formula  space group  experimental value  method  volume [Å³/atom]
LaFeSi₂  P1̄  -  r²SCAN  18.5
C6H12O4S  P21  volume = 8.27 Å³/atom (273 K, diffraction)  r²SCAN+rVV10  7.8
TaRhCu  Imm2  -  r²SCAN  14.3
La2AlSi  P21/m  -  r²SCAN  27.8
Pt₅CdGe  P4/mmm  -  r²SCAN  16.3
YRhIr₂B  P4/mmm  -  r²SCAN  14.7
Nb₄Cu₃  P6/mmm  -  r²SCAN  15.2
ScHfPt₄Si₂  Amm2  -  r²SCAN  15.9
La2MgIn  Pmmm  -  r²SCAN  30.9
iron thioaluminate  I4̄2m  -  r²SCAN  20.9
Tl₄HgPu₃O₁₂  C2/m  -  r²SCAN+U  16.4
KMgNpCl₆  P3̄1c  -  r²SCAN+rVV10  29.3
ScHf₄In  Cmmm  -  r²SCAN  22.5
La₂Sn₃  P4/mbm  -  r²SCAN  30.8
NaLiY2Cl8  Cmmm  -  r²SCAN+rVV10  25.9
Nb₁₄InSn  Cmmm  -  r²SCAN  18.4
NH₄InBr₄  I4₁/a  -  r²SCAN+rVV10  21.2
K₂HgTeSe  P2₁/m  -  r²SCAN+rVV10  34.8
RbSrRhO₃  C2/m  -  r²SCAN  17.0
C15H14F3N3O3  P-1  -  r²SCAN+rVV10  9.6
SrB2O2(OH)4  C2/c  -  r²SCAN  8.9
NdCo5P3  Pnma  -  r²SCAN  12.5
Ir₃ZnIn₂  P4/mmm  -  r²SCAN  15.7
LiTlNpF₆  P3̄1c  -  r²SCAN+U  18.3